{"compound": "PbBa7Cl16", "space_group": "Fm-3m", "method": "DFT (PBEsol)", "V/N [Å3/atom]": 30.9}
{"compound": "BiLa2O3Br3", "space_group": "P21/m", "method": "r²SCAN+D4", "V/N [Å3/atom]": 21.6}
{"compound": "Rb2LiVO4", "space_group": "Cmc21", "measured": "volume = 17.05 Å³/atom (diffraction)", "method": "r²SCAN+rVV10", "V/N [Å3/atom]": 16.5}
{"compound": "PtK2Cl4", "space_group": "P4/mmm", "measured": "volume = 29.23 Å³/atom (diffraction)", "method": "DFT (PBE)", "V/N [Å3/atom]": 30.9}